Simulation summary

SnGe2 (space group P-3m1) ((0001) in-plane biaxial strain of +1%) was studied in DFT-LDA, where its volume equals 25.9 Å³/atom. In the lab, Rh (Fm-3m) shows a Poisson's ratio of 0.26 (fcc, 293 K), a longitudinal speed of sound of 6190 m/s, a transverse speed of sound of 3.64 km/s and a Debye temperature of 500 K (fcc, calorimetric, low-temperature limit). Within DFT (PBEsol), metallic rhodium is found to have a Poisson's ratio (Hill average) of 0.248, a longitudinal speed of sound in a polycrystal of 6.514 km/s, a transverse speed of sound in a polycrystal of 3.771 km/s and an elastic Debye temperature of 523.4 K. Experiment gives ZnCN2 (I-42d) a band gap of 4.32 eV (indirect gap). Within OFR2, ZnCN2 (space group R-3m) is found to have a calculated band gap of 2.10 eV. Al3PtRh2 (space group P4/mmm) was studied in r2SCAN meta-GGA, where its energy of formation equals -1.09 eV/atom. Sn2GaAg (space group P4/mmm) was studied in r2SCAN meta-GGA (remark: without LO-TO splitting), where its top optical phonon equals 112 cm-1. Within GW (G₀W₀@HSE06), Zn4As2IBr (space group I-4) (ε_biax = +1.6% in the (100) plane, all other strains zero) is found to have a calculated smallest direct gap of 2.534 eV. BiKF4 (space group P4/mmm) was studied in r2SCAN meta-GGA, where its calculated band gap equals 4.12 eV. Al2GaInO6 (space group R-3) was studied in r2SCAN meta-GGA, where its mean electron mass equals 0.34 m_e. germanium carbide (space group Imm2) was studied in PET-MAD-S 1.6 (machine-learned potential), where its lowest optical phonon at the zone centre (negative if imaginary) equals 173.8 cm⁻¹. Within MS-PBEl, Ru3Ta (space group P63/mmc) is found to have a density of states within about 0.2 eV of the Fermi level of 1.229 states/eV per atom. V5Si (space group Cmmm) (P = 3 GPa) was studied in HISS, where its calculated band gap equals 0.00 eV. Within HSE06 hybrid DFT, InLaS2 (space group R3m) is found to have an energy of formation of -1.54 eV/atom.